Ge5Si2C [P3m1], +3% uniaxial strain along [11-20]
functional: DFT (PBEsol)
volume: 20 Å³/atom

orthorhombic PdSi, -0.75% biaxial strain parallel to (001)
functional: PET-OMAD-S (machine-learned potential)
energy relative to the unstrained cell: 1.041 meV/atom
mean in-plane stress, positive in tension: -1.563 GPa

BiS3Sb [R3m, No. 160]
functional: DFT-LDA
volume: 24 Å³/atom

hexagonal BN
functional: PBE+D2
calculated smallest direct gap: 3.312 eV
observed: BN (hexagonal (layered), P63/mmc): smallest direct gap 6.42 eV (film, 300 K, photocurrent excitation spectroscopy)

Mo2Nb [P-3m1, No. 164], +2.4% biaxial strain parallel to (0001)
functional: PBEsol+SOC
calculated band gap: 0.0 eV

quartz (O2Si) [P3_221, No. 154], +2% biaxial strain parallel to (0001)
functional: PBE+D4
volume: 13 Å³/atom
observed: unstrained O2Si (P3121): volume 12.62 Å³/atom (diffraction)

Ba3CrO5 [I4/mcm, No. 140]
functional: PBE+U
largest spin moment on one atom: 1.940 μB

Al2Ge2Se5 [P-3m1, No. 164]
functional: WC
remark: doubtful
density of states within about 0.2 eV of the Fermi level: 0.044 states/eV per atom

CuGaOTe [P3m1, No. 156]
functional: MACE-MPA-0 (machine-learned potential)
volume: 19 Å³/atom

MoSSe, freestanding sheet
functional: DFT (PBEsol)
remark: doubtful
electron affinity: 3.6 eV

AlIn3O6 [R3, No. 146], -2% biaxial strain parallel to (10-10)
functional: DFT-LDA
calculated smallest direct gap: 1.608 eV

zinc-blende BP [F-43m]
functional: DFT (PBE)
volume: 12 Å³/atom
observed: volume 11.77 Å³/atom (diffraction)

SrSe [Fm-3m], +1.2% shear strain between [001] and [110]
functional: DFT-LDA
mean distance to the nearest neighbour: 3.067 Å
shortest distance from Sr to its first shell of neighbours: 3.067 Å
longest distance from Sr to its first shell of neighbours: 3.067 Å

Fe9Pd2Pt [P4/mmm, No. 123]
functional: DFT (PBEsol)
formation energy: 0.0 eV/atom

Li2NaSb [Fm-3m, No. 225]
functional: MACE-MPA-0 (machine-learned potential)
lowest optical phonon at the zone centre (negative if imaginary): 128.5 cm⁻¹

AlAsInSb [Pmm2, No. 25]
functional: DFT (PBE)
lowest optical phonon at the zone centre (negative if imaginary): 57.82 cm⁻¹

Mg4MnO5 [R-3m, No. 166]
functional: DFT (PBE)
remark: doubtful
hole mass (harmonic mean over directions): 4.591 m_e

Cs2PbGeBr6 [Fm-3m]
functional: hybrid DFT (HSE06)
calculated band gap: 1.4 eV

Si2N2O [Cmc21], -2.4% biaxial strain in the (001) plane
functional: HSE06@PBE
calculated smallest direct gap: 6.911 eV

BrClCuLi [P3m1, No. 156]
functional: DFT (r2SCAN)
lowest optical phonon at the zone centre (negative if imaginary): 37.89 cm⁻¹

AgGe2O6Tl [R-3, No. 148]
functional: DFT (PBEsol)
calculated smallest direct gap: 0.469 eV

PtSe2, freestanding sheet, in-plane uniaxial ε = -0.5%, ⊥ shortest lattice translation
functional: DFT (PBEsol)
hole mass (harmonic mean over directions): 3.351 m_e
energy relative to the unstrained cell: 0.193 meV/atom
uniaxial stress, positive in tension: -0.302 N/m

AlInSb2 [P-4m2, No. 115]
functional: DFT-LDA
remark: without LO-TO splitting
highest zone-center phonon: 313 cm-1

Na2NbO6Ta [P4/m, No. 83]
functional: DFT (r2SCAN)
hole mass (harmonic mean over directions): 1.673 m_e